DFT results

## akimotoite (MgSiO$_3$) (R$\bar{3}$), (0001) surface, 9.1 Å film
r²SCAN+rVV10 results
EA: 0.80 eV

## CrB (Cmcm), (001) surface, 7.3 Å film
WC results
remark: doubtful
E$_{vac}$ − E$_F$: 4.55 eV
measured: CrB (Cmcm): work function = 3.03 eV (298 K)

## LiNO3 (R-3c), neutral N-on-Li antisite, 40-atom cell
PBEsol results
calculated widest DOS gap near the Fermi level E$_F$: 1.250 eV
calculated E$_{gap}$ (HOMO-LUMO): 0.271 eV

## Ca$_2$Sn (Pnma)
PBE results
a: 7.765 Å
lattice parameter b: 5.137 Å
cell parameter along the c axis: 9.580 Å
ρ: 3.456 g/cm^3
mean nearest-neighbour distance: 3.218 Å
minimum atomic pair distance r$_{min}$: 3.155 Å
measured: a = 7.975, b = 5.044 Å (experimental column, on the paper's own axes), density = 3.47 g/cm³ (single crystal, 273 K)

## low quartz (SiO$_2$)
PBE results
calculated E$_g$^dir: 6.027 eV
measured: SiO2 (P42/mnm): optical gap = 8.75 eV (single crystal, 290 K, optical absorption threshold)

## TaNbO5 (Pmm2), neutral O interstitial, 28-atom cell
PBE results
total magnetization of the cell: 2 μ_B
maximum atom-resolved spin moment: 1.209 μ_B

## bcc Mo, (001) surface, 15.8 Å film
optB88-vdW results
E$_{vac}$ − E$_F$: 4.10 eV
measured: work function = 4.53 eV (bcc, single crystal, (001) face)

## MgCd$_3$Zn$_2$S$_6$ (P3m1)
PBE results
calculated widest DOS gap near the Fermi level E$_F$: 1.350 eV
calculated E$_{gap}$ (HOMO-LUMO): 1.350 eV

## 4H-SiC, indium substituting for silicon (InSi) (site 1 of 2), under +1% of biaxial strain in the (0001) plane, 1 in 16
LDA results
remark: doubtful: it includes the strain energy of another functional's geometry
substitution energy E$_{sub}$: 4.21 eV

## Li$_2$Si (R$\bar{3}$m), (11$\bar{2}$0) surface, 8.6 Å film
PBEsol results
density of electronic states g(E) within roughly 0.2 eV on either side of the Fermi level: 0.207 states/eV per atom

## NaKCl2 (P4/mmm), neutral K interstitial, 32-atom cell, from the pure elements
PET-OMat-S+D3(BJ) (machine-learned potential) results
E$_{form}$: 0.52 eV

## A15 Mo3Al (Pm-3n)
EAM (force field) results
VRH shear modulus G: 100.5 GPa
Hill Young's modulus E$_H$: 260.2 GPa
C$_{11}$: 380.7 GPa
C$_{12}$: 126.6 GPa
C$_{44}$: 85.83 GPa
Poisson's ratio from the Hill-averaged bulk and shear moduli: 0.295